## rhombohedral Au1 Ni1 Pt2 Sc4 in R-3m, under an applied pressure of 8 GPa
r2SCAN results
lattice parameter a: 4.557 Å
lattice parameter c: 22.41 Å
density: 10.20 g/cm³
mean nearest-neighbour distance: 2.716 Å
mean Au-site bond distance (CN = 8): 2.833 Å

## cubic Ag3 As1 O4 in P-43n
r2SCAN results
lattice parameter a: 6.144 Å
density: 6.622 g/cm³
mean nearest-neighbour distance: 1.959 Å
min. O–1NN distance: 1.711 Å
distance from O to its farthest first-shell neighbor: 1.711 Å
expt.: a = 6.12 Å (cubic (H2_1)), density = 6.657 g/cm³ (298 K)

## rhombohedral Ge8 Ir6 Mo1 W1 in R3
r2SCAN results
lattice parameter a: 7.025 Å
lattice parameter c: 17.39 Å
density: 13.50 g/cm³
mean nearest-neighbour distance: 2.439 Å
min. Ir–1NN distance: 2.421 Å
distance from Ir to its farthest first-shell neighbor: 2.499 Å

## rhombohedral Co1 Pd2 Pt1 Te6 in R-3, under an applied pressure of 0.5 GPa
r2SCAN results
lattice parameter a: 6.937 Å
lattice parameter c: 16.62 Å
density: 8.864 g/cm³
mean nearest-neighbour distance: 2.614 Å
min. Co–1NN distance: 2.567 Å
distance from Co to its farthest first-shell neighbor: 2.567 Å

## CoGeO3 in R32, spins ferromagnetic
r2SCAN results
lattice parameter a: 5.041 Å
lattice parameter c: 13.27 Å
density: 6.124 g/cm³
mean nearest-neighbour distance: 1.925 Å

## Bi2TeO6 in Cmce, +2% uniaxial strain along [010]
r2SCAN results
lattice parameter a: 5.371 Å
unit-cell parameter b: 16.98 Å
lattice parameter c: 5.356 Å
density: 8.726 g/cm³
mean nearest-neighbour distance: 2.054 Å
min. Te–1NN distance: 1.877 Å

## trigonal Bi1 Cr2 Te6 in P-31m, spin-unpolarized
PBEsol results
lattice parameter a: 6.966 Å
lattice parameter c: 5.750 Å
density: 7.410 g/cm³
mean nearest-neighbour distance: 2.671 Å

## BaYAgSe3 in Cmcm, -1% biaxial strain in the (001) plane
r2SCAN results
lattice parameter a: 4.231 Å
unit-cell parameter b: 14.07 Å
lattice parameter c: 10.81 Å
density: 5.893 g/cm³
mean nearest-neighbour distance: 2.765 Å
min. Ag–1NN distance: 2.610 Å
expt.: BaYAgSe3 (Cmcm): a = 4.239 Å (single crystal, 115 K, single-crystal X-ray diffraction, on the paper's own axes)

## trigonal Mo4 Nb2 W3 in P-3m1
r2SCAN results
lattice parameter a: 4.492 Å
lattice parameter c: 8.322 Å
density: 12.80 g/cm³
mean nearest-neighbour distance: 2.735 Å

## PdNi6Ge4 in P3m1
r2SCAN results
lattice parameter a: 3.959 Å
lattice parameter c: 10.48 Å
density: 8.743 g/cm³
mean nearest-neighbour distance: 2.371 Å

## RbPrS2 in R-3m, -0.75% biaxial strain in the (0001) plane
PBEsol results
lattice parameter a: 4.117 Å
lattice parameter c: 22.79 Å
density: 4.325 g/cm³
mean nearest-neighbour distance: 2.933 Å
min. Pr–1NN distance: 2.807 Å
distance from Pr to its farthest first-shell neighbor: 2.807 Å
expt.: unstrained RbPrS2 (α-NaFeO2 type, R-3m): a = 4.222, c = 22.87 Å (X-ray diffraction)

## C4H10 in P21/c, -1.2% biaxial strain in the (001) plane
HSE06+D3 results
remark: doubtful: two programs disagree under rVV10
lattice parameter a: 5.562 Å
unit-cell parameter b: 5.056 Å
lattice parameter c: 7.827 Å
expt.: C4H10 (P21/c): a = 5.708, b = 5.174, c = 7.87 Å (65 K, neutron powder diffraction, on the paper's own axes)

## orthorhombic Si1 Te1 in Cmc21, +0.75% [001] uniaxial strain
r2SCAN+rVV10 results
lattice parameter a: 3.842 Å
lattice parameter c: 4.096 Å
density: 4.472 g/cm³
mean nearest-neighbour distance: 2.458 Å
min. Te–1NN distance: 2.540 Å
distance from Te to its farthest first-shell neighbor: 2.540 Å

## cubic O7 Sc2 Ti2 in Fd-3m
HSE06 results
lattice parameter a: 9.788 Å
density: 4.216 g/cm³
mean nearest-neighbour distance: 1.979 Å
min. Sc–1NN distance: 2.119 Å
distance from Sc to its farthest first-shell neighbor: 2.357 Å

## orthorhombic Al1 As3 Ga4 Sb2 in Imm2, under an applied pressure of 1 GPa
HSE06 results
lattice parameter a: 4.129 Å
unit-cell parameter b: 4.130 Å
lattice parameter c: 29.10 Å
density: 5.180 g/cm³
mean nearest-neighbour distance: 2.514 Å
min. Al–1NN distance: 2.471 Å

## C10H6Cl2N2S2 in P-1, at 3 GPa
r2SCAN+D3(BJ) results
lattice parameter a: 5.760 Å
unit-cell parameter b: 6.850 Å
lattice parameter c: 12.22 Å
density: 2.042 g/cm³
mean nearest-neighbour distance: 1.298 Å
min. N–1NN distance: 1.294 Å

## Au3NbTe4 in P-43m
r2SCAN results
lattice parameter a: 6.273 Å
density: 8.032 g/cm³
mean nearest-neighbour distance: 2.718 Å

## tetragonal Cd2 Hg2 Mg1 Te5 in I-4m2, -1% [001] uniaxial strain
HSE06 results
lattice parameter a: 4.650 Å
lattice parameter c: 32.32 Å
density: 6.123 g/cm³
mean nearest-neighbour distance: 2.826 Å
min. Te–1NN distance: 2.797 Å
distance from Te to its farthest first-shell neighbor: 2.844 Å

## α-Zn2V2O7 in C2/c, under an applied pressure of 3 GPa
r2SCAN results
lattice parameter a: 7.113 Å
unit-cell parameter b: 8.241 Å
lattice parameter c: 10.08 Å
density: 4.167 g/cm³
mean nearest-neighbour distance: 1.740 Å
min. V–1NN distance: 1.669 Å
expt.: Zn2V2O7 (C2/c): a = 7.434, b = 8.325, c = 10.095 Å (powder X-ray diffraction, on the paper's own axes)

## WTiMo2Te8 in Imm2, -1.2% uniaxial strain along [010]
r2SCAN+rVV10 results
lattice parameter a: 3.585 Å
unit-cell parameter b: 27.73 Å
lattice parameter c: 6.251 Å
density: 7.722 g/cm³
mean nearest-neighbour distance: 2.731 Å
min. Mo–1NN distance: 2.729 Å

## rhombohedral I1 O1 Y1 in R-3m, biaxially strained by -2.4% in the (0001) plane
r2SCAN+D3(BJ) results
lattice parameter a: 3.810 Å
lattice parameter c: 32.40 Å
density: 5.671 g/cm³
mean nearest-neighbour distance: 2.551 Å
min. I–1NN distance: 3.112 Å
distance from I to its farthest first-shell neighbor: 3.112 Å

## monoclinic Cl4 K2 Pb1 in C2/m, biaxially strained by -1.6% in the (001) plane
HSE06 results
lattice parameter a: 14.27 Å
unit-cell parameter b: 4.120 Å
lattice parameter c: 8.823 Å
density: 3.193 g/cm³
mean nearest-neighbour distance: 2.970 Å
min. Cl–1NN distance: 2.845 Å

## tetragonal Cu1 Sb3 Zr2 in P-4m2, biaxially strained by +1% in the (001) plane
PBEsol results
lattice parameter a: 3.917 Å
lattice parameter c: 8.478 Å
density: 7.802 g/cm³
mean nearest-neighbour distance: 2.878 Å
min. Zr–1NN distance: 2.932 Å
distance from Zr to its farthest first-shell neighbor: 3.062 Å
expt.: unstrained Cu1 Sb3 Zr2 (P-4m2): a = 3.94 Å (powder X-ray diffraction)

## thortveitite-type In2Si2O7, +0.8% [001] uniaxial strain
HSE06 results
lattice parameter a: 6.625 Å
unit-cell parameter b: 8.624 Å
lattice parameter c: 4.755 Å
density: 4.990 g/cm³
mean nearest-neighbour distance: 1.716 Å
min. Si–1NN distance: 1.611 Å
expt.: In2Si2O7 (C2/m): a = 6.626, b = 8.604, c = 4.707 Å (single crystal, 300 K, single-crystal X-ray diffraction, on the paper's own axes); unstrained In2Si2O7 (C2/m): density = 5112 kg/m³